| Crystal | Symmetry | System | Functional | Remark | Atomic volume [Å³ per atom] | experimental value |
|---|---|---|---|---|---|---|
| rhombohedral elemental antimony | - | uniaxial [112̄0] strain of -2% | DFT-PBE | - | 32 | unstrained Sb (R-3m): volume = 30.20 Å³/atom (diffraction) |
| ordered NiS₀.₅Se₀.₅ | P6̄m2, No. 187 | under an applied pressure of 1.5 GPa | PET-MAD-S 1.6 (machine-learned potential) | - | 14 | - |
| MoNbS₃Se | P3m1, No. 156 | - | GFN1-xTB (tight binding) | doubtful: it relaxed to a cell whose proportions differ from the given one's by over 8% | 17 | - |
| ordered Si₀.₅Ge₀.₅ | P3m1, No. 156 | - | DFT (LDA) | - | 21 | - |
| Cu₂Ni₂Co | R3m, No. 160 | under an applied pressure of 15 GPa | EAM (force field) | - | 10 | - |
| Mo₃NbS₈ | Imm2, No. 44 | uniaxial [100] strain of -2.4% | r²SCAN+rVV10 | - | 18 | - |
| W2Se3Te | Imm2 | - | PBE+D3(BJ) | - | 21 | - |
| HgZnSSe | P3m1 | -0.8% biaxial strain in the (0001) plane | DFT (LDA) | - | 23 | - |